DFT results

Calculations on Mg6S2Te3Se in Cm with PET-MAD-S 1.6 (machine-learned potential) yield a volume per atom of 28.5 Å³/atom.
With HSE06, we obtain for MgZn2Be3As3H3 in R3 a volume per atom of 13.1 Å³/atom.
With PBEsol, we obtain for Ta3WCN3 in Pm a volume per atom of 10.6 Å³/atom.
With PET-OMAD-S+D3(BJ) (machine-learned potential), we obtain for In2SSe2 in Cm a volume per atom of 25.9 Å³/atom.
Calculations on GeSi5 in P3m1 (-2.25% (0001) biaxial strain) with PET-OMAD-S (machine-learned potential) yield a volume per atom of 19.7 Å³/atom.
With MACE-MPA-0 (machine-learned potential), we obtain for ordered Hf0.5Zr0.5V5 in C2/m (+0.8% (001) biaxial strain) a volume per atom of 15.1 Å³/atom.
Calculations on TiTaAgC in R3m with TM yield a volume per atom of 14.3 Å³/atom.
With r2SCAN+rVV10, we obtain for TlF (thallium(I) fluoride) in P4/nmm (at a pressure of 1 GPa) a volume per atom of 19.6 Å³/atom. Experimentally, TlF (P4/nmm) at ambient pressure has a volume of 21.91 Å³/atom (diffraction).